DFT results

## rhombohedral ordered AlP<sub>0.6</sub>As<sub>0.4</sub> (R3m, no. 160)
DFT-PBE results
mean electron effective mass: 0.32 m_e

## orthorhombic Br<sub>5</sub>CsIRbSn (Imm2, no. 44)
DFT-PBEsol results
mean distance from Br to its nearest neighbour: 2.626 Å

## monoclinic CoCu (P2/m, no. 10)
DFT-PBEsol results
formation energy: 0.2 eV/atom

## orthorhombic As<sub>3</sub>HfSeZr (Cmm2, no. 35), ε<sub>biaxial</sub> = +3%, strain plane (110) in the ordered-cell basis
DFT (LDA) results
lattice constant a: 5.201 Å
lattice constant b: 5.436 Å
lattice constant c: 8.144 Å

## tetragonal CaMoO<sub>4</sub> (I4<sub>1</sub>/a, no. 88), molybdenum-site tantalum, x_Ta = 10%
DFT (LDA) results
theoretical widest gap near the Fermi level: 3.243 eV
theoretical gap between filled and empty levels: 0.000 eV
measured: undoped CaMoO4 (I41/a): band gap = 4.76 eV (single crystal, optical absorption edge)

## HfTiO4 (C2/m)
DFT-r2SCAN results
remark: doubtful: it includes the strain energy of another functional's geometry
formation energy: -3.5 eV/atom
measured: HfTiO4 (orthorhombic alpha-PbO2 type, disordered, Pbcn): formation enthalpy = -2034 kJ/mol (powder, 298 K, oxide-melt solution calorimetry with tabulated oxide enthalpies)

## rhombohedral BiFeMnO<sub>6</sub>Ru (R3, no. 146)
CHGNet 0.3.0 (machine-learned potential) results
remark: not the ground state
shear modulus (Hill average): 33.32 GPa
Young's modulus (Hill average): 90.88 GPa
elastic constant C11: 180.8 GPa
elastic constant C12: 111.5 GPa
elastic constant C13: 84.51 GPa
elastic constant C33: 119.0 GPa

## tetragonal MoNTi (I-4m2, no. 119)
DFT-PBE results
lattice constant a: 4.246 Å
lattice constant c: 8.029 Å
density: 7.241 g/cm³
mean distance to the nearest neighbour: 2.083 Å
shortest distance between two atoms: 2.079 Å

## ordered Sn<sub>0.5</sub>Ge<sub>0.5</sub>C, neutral vacant carbon site (next to 2 Ge and 1 Sn) in a sheet, 32-atom cell, chemical potentials of the pure elements
MACE-MPA-0 (machine-learned potential) results
formation energy: -0.5 eV

## tetragonal Fe<sub>2</sub>NiRu (P4/mmm, no. 123)
PET-OMat-S (machine-learned potential) results
remark: doubtful: it relaxed to a cell whose proportions differ from the given one's by over 8%
shear modulus (Hill average): 52.92 GPa
Young's modulus (Hill average): 143.2 GPa
elastic constant C11: 195.2 GPa
elastic constant C12: 170.1 GPa
elastic constant C13: 134.2 GPa
elastic constant C33: 201.9 GPa

## trigonal GaInSSe (P3m1, no. 156), sheet, 2 ML
PBE+D3(BJ) results
remark: doubtful
ionization energy: 6.2 eV

## monoclinic ordered SnS<sub>0.5</sub>Se<sub>1.5</sub> (Pm, no. 6), sheet, 2 ML
PBE+D3(BJ) results
remark: doubtful
electron affinity: 5.4 eV

## CdZn2S2Se (I-4m2)
DFT-PBEsol results
formation energy: -0.7 eV/atom

## ScOs2 (P63/mmc), (10-10) surface, 8.9 Å film
DFT-PBEsol results
work function: 3.8 eV

## wurtzite SeZn
HSE06@PBE results
theoretical band gap: 2.2 eV
measured: band gap = 2.8 eV (wurtzite, 300 K, direct)

## monoclinic ordered Sn<sub>0.25</sub>Ge<sub>0.75</sub>Se (P2<sub>1</sub>/m, no. 11), sheet, 2 ML
DFT (LDA) results
mean electron effective mass: 0.20 m_e